trigonal Ga₃As₂Sb (P3m1) by SevenNet-0 (machine-learned potential) → elastic stiffness constant C44 15.38 GPa, Poisson's ratio νH in the Hill approximation 0.324, empirical-model Hv 2.823 GPa, longitudinal sound velocity vl (polycrystalline) 3.721 km/s, aggregate shear-wave velocity VS 1.899 km/s, ΘD (elastic) 214.8 K
Ga3P2As (P3m1) by MACE-MPA-0 (machine-learned potential) → elastic stiffness constant C44 37.26 GPa, Poisson's ratio νH in the Hill approximation 0.274, empirical-model Hv 6.233 GPa, longitudinal sound velocity vl (polycrystalline) 5.488 km/s, aggregate shear-wave velocity VS 3.062 km/s, ΘD (elastic) 363.6 K
tetragonal RuNiAl₂ (P4/mmm) by PET-OMat-S (machine-learned potential) → elastic stiffness constant C44 104.9 GPa
tetragonal Ba₂AlTaO₆ (P4/mmm) by SevenNet-0 (machine-learned potential) → elastic stiffness constant C44 111.0 GPa
TaNb2P3 (P-3m1) by SevenNet-0 (machine-learned potential) → elastic stiffness constant C44 43.34 GPa
trigonal Mg₃HgSTe₃ (P3m1) by PET-OMat-S (machine-learned potential) → elastic stiffness constant C44 11.98 GPa
Sc2YN3 (P-3m1) by DFT-PBEsol (remark: doubtful) → elastic stiffness constant C44 146.7 GPa, Poisson's ratio νH in the Hill approximation 0.195, longitudinal sound velocity vl (polycrystalline) 8.800 km/s, aggregate shear-wave velocity VS 5.415 km/s, ΘD (elastic) 772.0 K
wurtzite CdTe by PET-OMat-S (machine-learned potential) → elastic stiffness constant C44 10.92 GPa, Poisson's ratio νH in the Hill approximation 0.325, longitudinal sound velocity vl (polycrystalline) 3.001 km/s, aggregate shear-wave velocity VS 1.529 km/s, ΘD (elastic) 153.9 K; vs expt.: CdTe (cubic, F-43m): Debye temperature = 162 K (300 K); CdTe (zincblende, F-43m): Poisson's ratio = 0.41, longitudinal speed of sound = 3.4 km/s (300 K), transverse speed of sound = 1.7 km/s (300 K)
rhombohedral FeNi₄S₈ (R3̄m) by PET-OMat-S (machine-learned potential) → elastic stiffness constant C44 18.07 GPa, Poisson's ratio νH in the Hill approximation 0.304, longitudinal sound velocity vl (polycrystalline) 4.714 km/s, aggregate shear-wave velocity VS 2.502 km/s, ΘD (elastic) 328.4 K
ZnHg2STe2 (P3m1) by MACE-MPA-0 (machine-learned potential) → elastic stiffness constant C44 13.99 GPa, Poisson's ratio νH in the Hill approximation 0.326, longitudinal sound velocity vl (polycrystalline) 2.982 km/s, aggregate shear-wave velocity VS 1.514 km/s, ΘD (elastic) 160.4 K
CaF2-type CoSi₂ by DFT-PBEsol → elastic stiffness constant C44 91.59 GPa, Poisson's ratio νH in the Hill approximation 0.337, longitudinal sound velocity vl (polycrystalline) 7.565 km/s, aggregate shear-wave velocity VS 3.754 km/s, ΘD (elastic) 539.1 K; vs expt.: C44 = 84 GPa (single crystal, 298 K, ultrasonic), Debye temperature = 510 K
tetragonal ordered Ge₀.₂Si₀.₈C (I4̄m2) by PET-MAD-S 1.6+D3(BJ) (machine-learned potential) → elastic stiffness constant C44 228.1 GPa, Poisson's ratio νH in the Hill approximation 0.171, empirical-model Hv 26.14 GPa, longitudinal sound velocity vl (polycrystalline) 10.64 km/s, aggregate shear-wave velocity VS 6.699 km/s, ΘD (elastic) 1001 K
tetragonal Mg₂CdBiCl₃ (P4/mmm) by DFT-PBE → elastic stiffness constant C44 17.44 GPa
trigonal SnGe₃Si₈ (P3m1) by GFN1-xTB (tight binding) → elastic stiffness constant C44 31.26 GPa
rhombohedral ordered HgS₀.₅Te₀.₅ (R3m) by MACE-MPA-0 (machine-learned potential) → elastic stiffness constant C44 11.66 GPa, Poisson's ratio νH in the Hill approximation 0.348, longitudinal sound velocity vl (polycrystalline) 2.784 km/s, aggregate shear-wave velocity VS 1.345 km/s, ΘD (elastic) 141.5 K
trigonal NbCrN₂ (P3m1) by PET-OMat-S (machine-learned potential) → elastic stiffness constant C44 31.84 GPa
hexagonal Al₃V₃N₈ (P6̄) by MACE-MPA-0 (machine-learned potential) → elastic stiffness constant C44 36.23 GPa, Poisson's ratio νH in the Hill approximation 0.371, longitudinal sound velocity vl (polycrystalline) 7.626 km/s, aggregate shear-wave velocity VS 3.458 km/s, ΘD (elastic) 495.8 K
face-centered cubic Au by DFT-PBEsol → elastic stiffness constant C44 38.22 GPa; vs expt.: C44 = 42 GPa (fcc, 298 K)
fcc Ir (Fm-3m) by DFT-PBE → elastic stiffness constant C44 254.2 GPa, Poisson's ratio νH in the Hill approximation 0.240, longitudinal sound velocity vl (polycrystalline) 5.407 km/s, aggregate shear-wave velocity VS 3.160 km/s, ΘD (elastic) 427.6 K; vs expt.: C44 = 256 GPa (single crystal, 300 K), Poisson's ratio = 0.26 (fcc, 293 K), longitudinal speed of sound = 5.32 km/s (polycrystal), transverse speed of sound = 3050 m/s (fcc), Debye temperature = 425 K (fcc, 0 K)
Hf2Zr3TiN6 (P3m1) by PET-OMAD-S (machine-learned potential) → elastic stiffness constant C44 186.7 GPa, Poisson's ratio νH in the Hill approximation 0.262, longitudinal sound velocity vl (polycrystalline) 6.829 km/s, aggregate shear-wave velocity VS 3.880 km/s, ΘD (elastic) 573.2 K
rhombohedral PtAgCu₂ (R3m) by SevenNet-l3i5 (machine-learned potential) → elastic stiffness constant C44 32.04 GPa, Poisson's ratio νH in the Hill approximation 0.378, longitudinal sound velocity vl (polycrystalline) 4.417 km/s, aggregate shear-wave velocity VS 1.959 km/s, ΘD (elastic) 269.7 K
tetragonal Li₂CdTa₂O₇ (I4/mmm) by MACE-MPA-0 (machine-learned potential) → elastic stiffness constant C44 57.29 GPa, Poisson's ratio νH in the Hill approximation 0.265, longitudinal sound velocity vl (polycrystalline) 5.494 km/s, aggregate shear-wave velocity VS 3.106 km/s, ΘD (elastic) 446.9 K
cubic ScTe (Fm3̄m) by DFT-PBEsol → elastic stiffness constant C44 14.69 GPa
rock-salt ZnTe by DFT-PBE → elastic stiffness constant C44 16.35 GPa, Poisson's ratio νH in the Hill approximation 0.337, longitudinal sound velocity vl (polycrystalline) 3.522 km/s, aggregate shear-wave velocity VS 1.746 km/s, ΘD (elastic) 202.5 K; vs expt.: ZnTe (F-43m): Poisson's ratio = 0.3, longitudinal speed of sound = 3.8 km/s (298 K); ZnTe (phase not stated): Debye temperature = 220 K (calorimetric, T to 0 limit, from fit to heat capacity data)
tetragonal BaCaZr₂O₆ (P4/mmm), on the lattice of BaSrZr2O6 by SevenNet-l3i5 (machine-learned potential) → elastic stiffness constant C44 47.06 GPa, Poisson's ratio νH in the Hill approximation 0.290, longitudinal sound velocity vl (polycrystalline) 6.914 km/s, aggregate shear-wave velocity VS 3.763 km/s, ΘD (elastic) 505.7 K
cubic Cu (Fm3̄m) by DFT-PBEsol → elastic stiffness constant C44 93.80 GPa, Poisson's ratio νH in the Hill approximation 0.340, longitudinal sound velocity vl (polycrystalline) 5.160 km/s, aggregate shear-wave velocity VS 2.538 km/s, ΘD (elastic) 377.9 K; vs expt.: C44 = 75 GPa (from elastic measurements), Poisson's ratio = 0.33 (polycrystal, cast), longitudinal speed of sound = 4759 m/s (annealed), transverse speed of sound = 2.31 km/s (298 K, isotropic medium value), Debye temperature = 315 K (fcc)
trigonal Zn₂HgS₂Te (P3m1), on the lattice of Cd2HgS2Te by DFT-PBEsol → elastic stiffness constant C44 17.28 GPa, Poisson's ratio νH in the Hill approximation 0.255, longitudinal sound velocity vl (polycrystalline) 3.024 km/s, aggregate shear-wave velocity VS 1.735 km/s, ΘD (elastic) 189.5 K
tetragonal ordered In₀.₅Ga₀.₅P (P4̄m2), on the lattice of InGaAs2 by SevenNet-0 (machine-learned potential) → elastic stiffness constant C44 28.99 GPa, Poisson's ratio νH in the Hill approximation 0.145, longitudinal sound velocity vl (polycrystalline) 4.258 km/s, aggregate shear-wave velocity VS 2.744 km/s, ΘD (elastic) 300.3 K
tetragonal InSc₂N₃ (I4/mmm) by PET-MAD-S 1.6 (machine-learned potential) → elastic stiffness constant C44 141.1 GPa, Poisson's ratio νH in the Hill approximation 0.218, longitudinal sound velocity vl (polycrystalline) 7.917 km/s, aggregate shear-wave velocity VS 4.755 km/s, ΘD (elastic) 688.6 K
rhombohedral Ru₂CoPdSi₈ (R3m) by MACE-MPA-0 (machine-learned potential) → elastic stiffness constant C44 29.28 GPa
tetragonal FeIrCdPb (P4mm) by SevenNet-l3i5 (machine-learned potential) → elastic stiffness constant C44 18.58 GPa, Poisson's ratio νH in the Hill approximation 0.435, longitudinal sound velocity vl (polycrystalline) 3.373 km/s, aggregate shear-wave velocity VS 1.144 km/s, ΘD (elastic) 148.2 K
fcc Pd by AM05 → elastic stiffness constant C44 81.15 GPa, Poisson's ratio νH in the Hill approximation 0.375, longitudinal sound velocity vl (polycrystalline) 4.813 km/s, aggregate shear-wave velocity VS 2.149 km/s, ΘD (elastic) 295.8 K; vs expt.: C44 = 71.7 GPa (fcc, 298 K), Poisson's ratio = 0.39 (296 K, annealed), longitudinal speed of sound = 4540 m/s (fcc, 293 K), transverse speed of sound = 1900 m/s, or 1.9 km/s (fcc), Debye temperature = 274 K (bulk value)